- ordered MoSe1.25Te0.75 (space group P3m1): DFT-PBE theoretical minimum direct band gap 0.947 eV
- GaAl5P6 (space group Cm), ε_[010] = -0.8%, uniaxial: DFT-r2SCAN theoretical minimum direct band gap 2.036 eV
- ordered Mg0.75Hg0.25S (space group P3m1), lattice parameters set to Cd3HgS4 values: DFT-r2SCAN theoretical minimum direct band gap 1.464 eV
- defect chalcopyrite mercury gallium telluride (space group I-4): HSE06@PBE theoretical minimum direct band gap 1.384 eV
- PbTiCSe (space group R3m): rev-vdW-DF2 theoretical minimum direct band gap 0.770 eV
- Sr2Zr7O16 (space group R-3): HSE06@PBE theoretical minimum direct band gap 6.204 eV
- ordered Si0.5Sn0.25Ge0.25 (space group P31m), -2% isotropic strain within the (0001) plane: PBE0 theoretical minimum direct band gap 1.863 eV
- ordered Ga0.5Al1.5O3 (space group R-3): HSE06@PBE theoretical minimum direct band gap 6.585 eV; vs experiment: Ga0.5Al1.5O3 (alloy, R-3c): band gap = 7.88 eV (film, XPS energy-loss onset)